First-principles data

delafossite copper(I) ferrite; HSE06; strongest Raman line above 50 cm⁻¹ in HSE06: 697 cm⁻¹; scattering efficiency of the strongest Raman line above 50 cm⁻¹ in HSE06: 984.3 10⁻⁹ per cm and steradian; scattering efficiency of all the Raman lines above 50 cm⁻¹, longitudinal ones aside, in HSE06: 1284.0 10⁻⁹ per cm and steradian; share of the strongest Raman line in the spectrum's area, in HSE06: 77 %; highest vibration at Γ, without the longitudinal shift, in HSE06: 697 cm⁻¹; vs measured: highest zone-centre phonon 692.3 cm⁻¹ (rhombohedral delafossite, single crystal, Raman spectroscopy)